Computed values

PBEsol gives Co3Pd4Ni3 in No. 8 (-2.4% uniaxial strain along [100], other dimensions held) a calculated bandgap energy of 0.00 eV.
rSCAN predicts that Mo2F5 in C2/c (on the lattice of Cr2F5) has a calculated bandgap energy of 0.34 eV.
PBEsol gives double perovskite Ba2CaIrO6 a calculated bandgap energy of 0.00 eV.
rev-vdW-DF2 gives 2H-WSe2 a calculated bandgap energy of 0.99 eV. In experiments on WSe2 (P63/mmc), the band gap is 1.35 eV (295 K, optical absorption and photoresponse).
r2SCAN+rVV10 predicts that TiSn2S2Se4 in No. 156 (+2% uniaxial strain along [11-20]) (remark: doubtful: the gap is so narrow that the bands may be crossed or inverted) has a calculated bandgap energy of 0.13 eV.
HSE06+D3(BJ) gives ordered BaTi0.5Zr0.5O3 in No. 123 (+2% uniaxial strain along [100]) a calculated bandgap energy of 3.64 eV. Measurements on unstrained BaTi0.5Zr0.5O3 (alloy, Pm-3m) find a band gap of 3.3 eV (diffuse reflectance).
r2SCAN gives VN in No. 186 a calculated bandgap energy of 0.00 eV. Experimentally, VN (NaCl type, Fm-3m) has a band gap of 0 eV (a metal, no gap).
LDA predicts that GeBi3SbTe7 in No. 156 (-1.2% biaxial strain in the (0001) plane) has a calculated bandgap energy of 0.49 eV.
HSE06 predicts that Na3In2F5 in No. 139 has a calculated bandgap energy of 2.15 eV.
r2SCAN predicts that Li2MgMn3O8 in No. 166 (+2.4% uniaxial strain along [0001]) has a calculated bandgap energy of 1.95 eV.
optB86b-vdW predicts that Na2ZnBr4 in Pnma has a calculated bandgap energy of 3.76 eV.
LDA gives Zn2AsBr in No. 160 (+0.75% uniaxial strain along [11-20]) a calculated bandgap energy of 0.00 eV.
HSE06@PBE gives ordered Sr0.5Ca0.5SnO3 in No. 123 a calculated bandgap energy of 2.92 eV.
SCAN predicts that Na5LiSe6 in No. 189 has a calculated bandgap energy of 0.00 eV.
GW (G0W0@PBEsol) gives HfOS in No. 115 a calculated bandgap energy of 2.84 eV.
PBE0@PBE predicts that alpha-quartz SiO2 in P3221 has a calculated bandgap energy of 8.56 eV. As measured, SiO2 (P3221) has a band gap of 9.0 eV (quartz, approximate).
HSE06 predicts that LaNbO4 in P-4m2 has a calculated bandgap energy of 2.78 eV. In the lab, LaNbO4 (monoclinic fergusonite, C2/c) shows a band gap of 4.35 eV (powder, UV-vis diffuse reflectance).
PBE gives ordered TiW0.5Mo0.5C2 in No. 12 (+3% biaxial strain in the (001) plane, other dimensions held) a calculated bandgap energy of 0.00 eV.
PBEsol gives Fe6GaSi in No. 123 (at 10 GPa) a calculated bandgap energy of 0.00 eV.
PBEsol predicts that ZrNi in No. 62 has a calculated bandgap energy of 0.00 eV. In experiments on ZrNi (CrB type, Cmcm), the band gap is 0 eV (a metal, no gap).
HSE03 gives hexagonal BaTiS3 in P63/mmc (remark: doubtful: the step to a band edge, which was taken from another method's bands, may not hold here) a calculated bandgap energy of 0.00 eV. In experiments on BaTiS3 (P63/mmc), the band gap is 0.27 eV (lowest infrared absorption edge).
r2SCAN predicts that CaPd2As2 in I4/mmm (-4.5% biaxial strain in the (001) plane, other dimensions held) has a calculated bandgap energy of 0.00 eV. Measurements on unstrained CaPd2As2 (ThCr2Si2 type, collapsed tetragonal, I4/mmm) find a band gap of 0 eV (a metal, no gap).
HSE06 predicts that ordered In0.5Ga0.5S0.25Se0.75 in No. 156 (-2% biaxial strain in the (0001) plane) has a calculated bandgap energy of 1.79 eV.
LAK predicts that TaAl5 in No. 182 has a calculated bandgap energy of 0.00 eV.
HSE06 gives WSnS4 in P2/m a calculated bandgap energy of 0.00 eV.
PBEsol predicts that NaInCu2O4 in No. 38 has a calculated bandgap energy of 0.00 eV.
rVV10 gives cubic Laves phase MgZn2 a calculated bandgap energy of 0.00 eV. In experiments on MgZn2 (phase not stated), the band gap is 0 eV (metallic, no gap).
optB86b-vdW gives Pb2F2ClBr in No. 99 (-3% uniaxial strain along [100]) a calculated bandgap energy of 2.99 eV.
r2SCAN gives ordered Ba0.5Ca0.5ZrO3 in No. 38 a calculated bandgap energy of 3.99 eV.
HSE06@PBE gives ordered Mg0.25Cd0.25Zn0.5O in No. 6 a calculated bandgap energy of 2.32 eV.
PBEsol predicts that ordered PdGe0.5Si0.5 in No. 4 (+1.5% biaxial strain in the (100) plane) has a calculated bandgap energy of 0.00 eV.
r2SCAN predicts that ordered Sn0.5Si0.5O2 in No. 216 has a calculated bandgap energy of 3.74 eV.